formula	symmetry	system	method	remark	result	observed
alpha-gallium nitride	-	+1.5% uniaxial strain along [11-20]	PBE	-	calculated smallest direct gap 1.868 eV	unstrained GaN (wurtzite, P63mc): band gap = 3.42 eV
orthorhombic ScGe₂NbO₆	Amm2	-	PBE	-	cell volume per atom 14.0 A^3/atom	-
cubic PtGeAs	F-43m	-	PBE	without LO-TO splitting	highest optical phonon frequency at Γ 153 cm⁻¹	-
cubic ordered AgI₀.₇₅Cl₀.₂₅	Pm-3m	-	PET-MAD-S 1.6+D3(BJ) (machine-learned potential)	-	bulk modulus B 41 GPa	-
fcc nickel	-	-	PBE+SOC	-	density of states within about 0.2 eV of the Fermi energy 1.579 states/eV per atom; mean carrier speed at the Fermi energy 2.897 10⁵ m/s; largest single-site spin moment (m_max) 0.621 μB	ordered moment = 0.62 μB (for Ni, neutron scattering)
hexagonal MoTiS₄	P-6m2	+0.75% uniaxial strain along [1-100]	LDA	-	strain energy 0.586 meV/atom; uniaxial tensile stress (negative in compression) 1.373 GPa	-
trigonal BiSnCuCo	P3m1	on the lattice of AuCuSnBi	rSCAN	-	density of states within about 0.2 eV of the Fermi energy 0.638 states/eV per atom; spin polarisation in the vicinity of the Fermi level -35.27 %; largest single-site spin moment (m_max) 1.569 μB	-
rhombohedral potassium niobate	R3m	-	LDA	without LO-TO splitting	highest optical phonon frequency at Γ 563 cm⁻¹	highest zone-centre phonon = 600 cm⁻¹ (A1(TO) frequency)
Cs2BiVO4	C2	-	r2SCAN	-	net magnetic moment μ 0.25 μB/atom	-
orthorhombic PdPtSi₂	Pmn2₁	-	PBE	-	cell volume per atom 15.2 A^3/atom	-
tetragonal CuRbTe	P4/nmm	-0.5% biaxial strain in the (001) plane	PET-OMAD-S (machine-learned potential)	-	frequency of the lowest Γ-point optical mode (negative values denote imaginary frequencies) -26.61 cm⁻¹	-
cubic cesium hexafluorosilicate	Fm-3m	-2% uniaxial strain along [111]	PBEsol	-	cell volume per atom 19.1 A^3/atom	unstrained Cs2SiF6 (Fm-3m): volume = 19.52 Å³/atom (diffraction)
GaB2Sb3	Cc	-	PBEsol+D3(BJ)	-	hole effective mass (harmonic mean over directions) 0.179 m_e	-
Na2V3S6Te	P-62m	+2.25% shear strain between [0001] and [1-100]	LDA	-	density of states within about 0.4 eV of the Fermi energy 0.388 states/eV per atom; strain energy 0.299 meV/atom; τ_shear 0.231 GPa	-
monoclinic Pd₂Pt₂GeSi₃	Pm	-2.25% uniaxial strain along [010], other dimensions held	SevenNet-l3i5 (machine-learned potential)	-	strain energy 3.997 meV/atom; uniaxial tensile stress (negative in compression) -3.742 GPa	-
Al4PSb3	Pmm2	+2% biaxial strain in the (001) plane	revPBE+D3	doubtful	hole effective mass (harmonic mean over directions) 0.216 m_e	-